Calculated properties

r²SCAN run on VSn2S6 in R-3 finished: DOS within ~0.2 eV of E_F = 0.361 states/eV per atom
HSE run on Mn2Hg5, slab model of the (100) surface, ~10 Å thick, outermost Hg replaced by Cd finished: E_vac − E_F = 3.95 eV
B1WC run on delafossite silver indium oxide, Sc replacing In (Sc_In), 1 of 7 replaced finished: calculated widest gap in the density of states around E_F = 1.855 eV, calculated gap between the highest occupied and lowest unoccupied levels = 1.855 eV; vs experiment: undoped AgInO2 (3-layer polytype, R-3m): band gap 2.1 eV (powder, diffuse reflectance)
GGA-PBEsol run on Ba2Ir3O8 in C2/m finished: DOS within ~0.4 eV of E_F = 0.458 states/eV per atom, shear modulus (VRH average) = 33.53 GPa, modulus of elasticity (Hill average) = 92.12 GPa, Poisson's ratio ν_H in the Hill approximation = 0.374, polycrystalline longitudinal elastic wave velocity v_l = 4.440 km s⁻¹, transverse sound velocity v_t of the polycrystalline aggregate = 1.994 km s⁻¹
r²SCAN-L run on NaCd4As3 in R-3m, Bi replacing Cd (Bi_Cd) (4-fold site), 1 of 16 replaced (remark: doubtful: it includes the strain energy of another functional's geometry) finished: energy of substitution = 1.33 eV
PET-MAD-S 1.6 (machine-learned potential) run on Ca5Au2 in C2/c finished: formation energy per atom = -0.57 eV/atom
rigid-ion Morse (force field) run on cubic calcium metagermanate perovskite finished: V/N = 10.5 A^3/atom; vs experiment: CaGeO3 (Pnma): volume 10.32 Å³/atom (diffraction)
HSE run on güggenite (MgCu2O3) finished: DOS within ~0.4 eV of E_F = 0.205 states/eV per atom
GGA-PBEsol run on Ba2CuF6 in Cmce finished: maximum spin magnetic moment on a single atom = 0.708 μ_B
r²SCAN+D3(BJ)-ATM run on YHOSe in P21/m, (100) surface, 5.1 Å film finished: ionisation energy = 5.62 eV
PBEsol+DMFT run on hexagonal BaTiO3 in P63/mmc, Ru substituting for Ti (site 1 of 2), 1 in 6 finished: largest screened d-shell local moment in the paramagnetic phase = 1.633 μ_B, largest instantaneous d-shell magnetic moment = 2.029 μ_B
GGA-PBEsol run on CuB2C8N8 (copper(II) tetracyanoborate), free-standing 2D crystal finished: ionisation energy = 8.73 eV
GGA-PBEsol run on RuPtAl4 in R-3m, (11-20) surface, 4.1 Å film finished: DOS within ~0.2 eV of E_F = 0.630 states/eV per atom
WC run on TiAgAl2 in I-4m2, (100) surface, 9.7 Å film finished: DOS within ~0.2 eV of E_F = 0.980 states/eV per atom
r²SCAN run on Mo2V2S7Te in P3m1, neutral S vacancy (site 6 of 7), 36-atom cell finished: DOS within ~0.4 eV of E_F = 0.274 states/eV per atom, DOS spin polarization near E_F = -11.30 %, total magnetization of the cell = 4.362 μ_B, maximum spin magnetic moment on a single atom = 0.902 μ_B
rVV10 run on ZrS2I2 in C2/m, sheet, 2 layers finished: electron affinity (EA) = 4.76 eV
HISS run on V3CrSe8 in R-3m, Sb replacing Se (Sb_Se) (next to 1 Cr and 2 V), 1 of 16 replaced (remark: doubtful) finished: total magnetization of the cell = 12.37 μ_B
HISS run on Y2ScGe2 in P4/mbm, (100) surface, 7.3 Å film finished: calculated band gap E_g = 0.00 eV
r²SCAN run on α-PbO2 in Pbcn, (010) surface, 8.9 Å film finished: surface energy per unit area = 1.06 J/m²
GGA-PBEsol run on Ag3Cu3P2S8 in P1, Hg replacing Cu (Hg_Cu) (site 2 of 3), 1 of 6 replaced (remark: doubtful: the moment doesn't fit the electron count, so bands are partly filled on this k-mesh) finished: calculated widest gap in the density of states around E_F = 0.561 eV, calculated gap between the highest occupied and lowest unoccupied levels = 0.000 eV; vs experiment: undoped Ag1.5Cu1.5PS4 (alloy, Pmn21): band gap 2.37 eV (diffuse reflectance)
HSE run on NaLiBeGeSe4 in I-4 finished: direction-averaged hole mass m_h (harmonic mean) = 0.613 m₀
WC run on Ba3MoO6 in C2/m, P replacing O (P_O) (4-fold site), 1 of 18 replaced finished: total magnetization of the cell = 1 μ_B, maximum spin magnetic moment on a single atom = 0.582 μ_B
r²SCAN run on HgSbP in P3m1, S replacing P (S_P), 1 of 24 replaced finished: energy of substitution = -0.20 eV
GGA-PBEsol run on Ca5In2 in C2/c, neutral In vacancy (V_In), 28-atom supercell, In-rich conditions finished: formation enthalpy = 2.11 eV
r²SCAN run on ZrRuAl in Cmcm finished: DOS within ~0.2 eV of E_F = 0.530 states/eV per atom
r²SCAN run on Cr3Rh4 in I4/mmm, (100) surface, 3.9 Å film finished: E_vac − E_F = 4.35 eV
HSE run on Na2CaSnBr6 in R3, Hg substituting for Na (site 2 of 2), 1 in 6 finished: calculated widest gap in the density of states around E_F = 1.937 eV, calculated gap between the highest occupied and lowest unoccupied levels = 1.077 eV, total magnetization of the cell = 1 μ_B, maximum spin magnetic moment on a single atom = 0.427 μ_B
optB88-vdW run on Na2PdSe2 in Cmc21, (100) surface, 5.5 Å film (remark: doubtful: it includes the strain energy of another functional's geometry) finished: surface energy per unit area = 0.89 J/m²
HISS run on RbAgH2Br4(010) slab in I222, film thickness 8.1 Å finished: ionisation energy = 7.47 eV
HSE run on HfCoGe in Pnma (remark: doubtful: it includes the strain energy of another functional's geometry) finished: formation energy per atom = -0.51 eV/atom
GGA-PBEsol run on BeZn2STe2(10-10) slab in P6_3mc, film thickness 3.5 Å finished: electron affinity (EA) = 3.20 eV
DFT-LDA run on CaHf4S8 in R-3m finished: DOS within ~0.4 eV of E_F = 0.308 states/eV per atom